First-principles data

* CaSnN2 (I-42d, #122): DFT-LDA (remark: without LO-TO splitting) ω_max(Γ) 656 cm⁻¹
* Sr2Se3 (I41md): DFT-LDA (remark: without LO-TO splitting) ω_max(Γ) 212 cm⁻¹
* LiZnSbO4 (I-4, #82): GGA-PBEsol (remark: without LO-TO splitting) ω_max(Γ) 707 cm⁻¹
* CdTe: r²SCAN (remark: without LO-TO splitting) ω_max(Γ) 137 cm⁻¹; vs expt.: highest zone-centre phonon 141 cm⁻¹ (Raman scattering)
* hexagonal La2O3 (P-3m1, #164): GGA-PBEsol (remark: without LO-TO splitting) ω_max(Γ) 439 cm⁻¹; vs expt.: highest zone-centre phonon 408 cm⁻¹ (single crystal, Raman spectroscopy)
* Rh5Ge3 (Cmmm, #65), lattice parameters set to Rh5Sn3 values: GGA-PBEsol (remark: without LO-TO splitting) ω_max(Γ) 210 cm⁻¹
* VSe2 (R-3m), on the lattice of TaSe2: r2SCAN+D3(BJ) (remark: without LO-TO splitting) ω_max(Γ) 299 cm⁻¹
* TiAl2 (Cmmm), +6.75% shear strain between [100] and [001]: r²SCAN (remark: without LO-TO splitting) ω_max(Γ) 398 cm⁻¹